Computed values

BaLa2SnO6 [R-3] / WC / conduction-band effective mass: 0.48 m0
ordered Ba0.5Sr0.5ZrO3 [Amm2], -1% biaxial strain in the (100) plane / DFT (PBEsol) (remark: doubtful: the result may have an error that comes from the set-up or the analysis) / conduction-band effective mass: 0.50 m0
FeSeO4 [Cmcm] / DFT (PBEsol) (remark: not the ground state; doubtful; without LO-TO splitting) / maximum zone-center phonon frequency (no LO-TO splitting): 742 cm^-1
LiLa2TaO6 [P21/c] / r2SCAN+D3(BJ)-ATM / conduction-band effective mass: 2.16 m0
Fe2Ag3Ge [P6_3/mmc] / DFT (r2SCAN) / net spin moment: 1.05 Bohr magnetons per atom
Cs4Ca4AsPSb2 [Aem2], at 4.5 GPa / DFT (r2SCAN) / theoretical energy band gap: 1.87 eV
Nb2Co3 [I4/mmm] / PET-OMat-S (machine-learned potential) / elastic tensor component C44: 65.98 GPa / Poisson's ratio (Hill): 0.363
C6H6N4O2 [P-1] / r2SCAN+D3(BJ) / volume per atom: 9.0 Å3/atom; vs measured: volume 9.31 Å³/atom (153 K, diffraction)
ordered Hg0.4Zn0.6S0.2Se0.8 [R3m] / r2SCAN+D3(BJ) / theoretical energy band gap: 0.40 eV
manganese aluminum [Pm-3m], +0.5% biaxial strain in the (110) plane / DFT-LDA / net spin moment: 0.95 Bohr magnetons per atom
MgHg2Te3 [Cc] / TM / harmonic mean of the directional hole effective masses: 0.152 m0
ReRh5Ni2 [I4/mmm] / PET-OMat-S (machine-learned potential) (remark: without LO-TO splitting) / maximum zone-center phonon frequency (no LO-TO splitting): 236 cm^-1
Mo2Ga2C [P6_3/mmc], -0.8% uniaxial strain along [0001] / WC / density of states within about 0.2 eV of the Fermi energy: 0.425 states/eV per atom
ordered Y2Hf1.5Zr1.5O9 [Cm], at 5 GPa / SevenNet-0 (machine-learned potential) / volume per atom: 14.1 Å3/atom
Ba2Ag4InSn3 [P-4m2] / hybrid DFT (HSE06) / lowest zone-center optical phonon frequency (negative if imaginary): 27.63 cm^-1
MgZrCo2 [Fm-3m], +4.5% biaxial strain in the (110) plane, other dimensions held / OFR2 / density of states within about 0.2 eV of the Fermi energy: 0.433 states/eV per atom / ⟨vF⟩: 2.878 10⁵ m/s
FePt4Zn [P4/mmm], -1.5% biaxial strain in the (001) plane / SCAN+rVV10 / volume per atom: 13.8 Å3/atom
C4Cl6Ge2O4Ru [P2_1/c], at 2 GPa / rVV10 (remark: doubtful) / harmonic mean of the directional hole effective masses: 3.564 m0
TaIr2Al5 [I4/mmm], on the lattice of TaCo2Al5 / hybrid DFT (HSE06) / density of states within about 0.2 eV of the Fermi energy: 0.081 states/eV per atom / G_VRH: 152.5 GPa / Young's modulus E in the Hill approximation: 382.9 GPa / elastic tensor component C11: 457.1 GPa / elastic tensor component C12: 186.5 GPa / elastic tensor component C13: 173.0 GPa
chromium diarsenide [Pnn2], at 2.5 GPa / PBEsol+DMFT / maximum long-time d-shell magnetic moment in the paramagnetic phase: 2.539 μB / max. d-shell μ_inst: 2.934 μB
H4Hg2P2BrCl [Pmm2] / HSE06+D3(BJ) / theoretical direct band gap: 3.666 eV
Y3CoGaS7 [P6_3], no spin / DFT (r2SCAN) / volume per atom: 20.1 Å3/atom
1T-niobium(IV) selenide, +2.4% uniaxial strain along [11-20] / optB88-vdW / volume per atom: 22.9 Å3/atom; vs measured: unstrained NbSe2 (P-6m2): volume 21.56 Å³/atom (diffraction)
CaLaNi4Ge4 [P4/mmm] / DFT (PBEsol) / volume per atom: 16.5 Å3/atom